Ag₅In₂Sn₂(0 1 0) surface [P-1], 5.1 Å film by HSE (remark: doubtful) → density of states N(E) averaged over approximately EF ± 0.2 eV 0.371 states/eV per atom
Mn₃Sn [P6₃/mmc] by HSEsol → density of states N(E) averaged over approximately EF ± 0.4 eV 0.490 states/eV per atom, spin polarization near the Fermi level -57.46 %, largest atomic spin magnetic moment 4.210 μ_B; vs measured: ordered moment 3 μB (for Mn, by neutron diffraction)
SSe₉Sn₃Ti₂ [P1], neutral vacant Se site (site 7 of 9), 30-atom cell by r2SCAN+D3(BJ) → density of states N(E) averaged over approximately EF ± 0.4 eV 0.227 states/eV per atom
MoSi2-type Ti2Pd [I4/mmm] by WC → density of states N(E) averaged over approximately EF ± 0.4 eV 0.785 states/eV per atom
La₃Pt₂Zn₄ [C2/m], substitutional Ni on the Pt site, 1 in 6 by r²SCAN → substitutional energy 1.92 eV
ditungsten nitride [P6₃/mmc], substitutional C on the N site, 1 in 8 by HSE → density of states N(E) averaged over approximately EF ± 0.4 eV 0.374 states/eV per atom
As₂GaIn₃Sb₂ [Pmm2], substitutional Al on the In site (site 2 of 2), 1 in 12 by GGA-PBEsol → calculated ε(lowest unoccupied) − ε(highest occupied) 0.000 eV
BaMgAu2Zn2 [P-3m1] by HSE → density of states N(E) averaged over approximately EF ± 0.2 eV 0.449 states/eV per atom
rhombohedral vanadium(III) oxide by GGA-PBEsol (remark: doubtful) → heat of formation -2.40 eV atom⁻¹; vs measured: formation enthalpy -1219 kJ/mol (298 K)
F₆LuRb₃ [C2/m] by rev-vdW-DF2 (remark: doubtful: it includes the strain energy of another functional's geometry) → heat of formation -3.39 eV atom⁻¹
BiSb₅Se₆Te₃ [P1], neutral vacant Sb site (site 1 of 5), 30-atom cell, from the pure elements by DFT-LDA (remark: doubtful: it includes the strain energy of another functional's geometry) → defect formation energy 2.10 eV
C₇Nb₂Ta₅ [R-3m] by r2SCAN+SOC → density of states N(E) averaged over approximately EF ± 0.4 eV 0.312 states/eV per atom
V2Sn [I4/mmm] by MACE-MPA-0 (machine-learned potential) → heat of formation -0.06 eV atom⁻¹
Sr2Rh4InAs3 [P-4m2], neutral Rh vacancy (site 1 of 3), 30-atom cell by vdW-DF → density of states N(E) averaged over approximately EF ± 0.4 eV 0.577 states/eV per atom
pseudolyonsite (copper(II) orthovanadate), substitutional Mn on the Cu site (site 1 of 2), 1 in 6 by BEEF-vdW (remark: not the ground state) → net spin magnetisation per cell 7.998 μ_B, largest atomic spin magnetic moment 3.589 μ_B
C₄Hf₄NZr [R3m], substitutional Sn on the Zr site, 1 in 4 by r²SCAN → substitutional energy 5.91 eV